{"formula": "ordered Mg0.5Zn0.5O", "sg": "P3m1", "case": "+1.5% [11-20] uniaxial strain", "experiment": "Mg0.5Zn0.5O (alloy, P63mc): band gap 4.5 eV (film)", "xc": "DFT (PBE)", "calculated lowest direct bandgap [eV]": 1.784}
{"formula": "ordered Zr0.25Ti0.75O2", "sg": "C2/m", "case": "P = 6 GPa", "xc": "HSE06 hybrid DFT", "calculated lowest direct bandgap [eV]": 3.591}
{"formula": "ordered Mg0.25Cd0.5Hg0.25Te", "sg": "Pm", "case": "under uniaxial strain of -2.25% in the [010] direction, other dimensions fixed", "xc": "rSCAN", "calculated lowest direct bandgap [eV]": 1.093}
{"formula": "O5SbV", "sg": "Amm2", "case": "shear strain of +6.75% between the [001] and [010] directions", "xc": "HSEsol", "calculated lowest direct bandgap [eV]": 2.497}
{"formula": "ScCl3", "sg": "R-3", "case": "on the lattice of FeCl3", "xc": "r2SCAN meta-GGA", "calculated lowest direct bandgap [eV]": 3.989}
{"formula": "W2Mo2S3Se5", "sg": "P3m1", "case": "at 2 GPa", "xc": "HSE06@PBE", "calculated lowest direct bandgap [eV]": 1.931}
{"formula": "ordered Ga0.6Al0.4P", "sg": "Cm", "case": "-1% [100] uniaxial strain", "xc": "DFT (PBEsol)", "calculated lowest direct bandgap [eV]": 1.953}
{"formula": "ordered In0.25Ga0.75Te0.25Se0.75", "sg": "P3m1", "case": "-0.8% equibiaxial strain in (0001)", "xc": "PBE+D3(BJ)", "calculated lowest direct bandgap [eV]": 0.498}